DFT results

rhombohedral Zr2GaC [R-3m] / PET-OMAD-S (machine-learned potential) / volume 16 Å³/atom
Ti3Fe2Al [P4/mmm] / BEEF-vdW / volume 14 Å³/atom
tetragonal SrCuSb [P4/nmm] / SevenNet-l3i5 (machine-learned potential) / volume 26 Å³/atom
tetragonal Th2Ge [I4/mcm] / DFT-r2SCAN / volume 28 Å³/atom
monoclinic Ti3V2N4 [C2/m] / DFT-r2SCAN / volume 10 Å³/atom
orthorhombic FeCo2Ge2 [Pmma] / MACE-MPA-0 (machine-learned potential) / volume 13 Å³/atom
Cs2AgAuCl2F4 [Fmmm] / DFT-HSE06 / volume 25 Å³/atom
tetragonal dinickel silicide (Ni2Si) [P4/nmm] / r2SCAN+rVV10 / volume 11 Å³/atom; vs experiment: Ni2Si (P63/mmc): volume = 10.51 Å³/atom (diffraction)
Mg2CoRhSi [Pmc21] / DFT-r2SCAN / volume 15 Å³/atom
cubic BaSrNiMoO6 [F-43m] / DFT-PBEsol / volume 12 Å³/atom
monoclinic Pd7Au3 [C2/m] / MACE-MPA-0 (machine-learned potential) / volume 16 Å³/atom
delafossite silver aluminate [R-3m] / DFT-r2SCAN / volume 11 Å³/atom; vs experiment: AgAlO2 (P63/mmc): volume = 11.09 Å³/atom (diffraction)